Task: estimate the r2SCAN+D3(BJ) result for CsRbHOCl in P1 (-0.75% biaxial strain in the (001) plane).
Answer: calculated smallest direct gap 3.913 eV

Experimentally, Ga3AlN4 (alloy, P63mc) has a band gap of 3.95 eV (film, 106 nm, 300 K, spectroscopic ellipsometry).
Q: What does MN15-L give for Ga3AlN4 in P-43m, no. 215 (+1.6% uniaxial deformation along [001], cell otherwise fixed)?
A: The calculated smallest direct gap is 2.750 eV.

Q: What does vdW-DF-C09 give for Sc3AlN4 in Pm-3m (at 4 GPa)?
A: The calculated smallest direct gap is 0.304 eV.

Experiment gives unstrained Se (P3221) a smallest direct gap of 1.95 eV (at an unstated temperature).
Q: What does GW (G0W0@HSE06) give for trigonal Se in P3121 (+1.12% shear strain between [0001] and [1-100])?
A: The calculated smallest direct gap is 2.059 eV.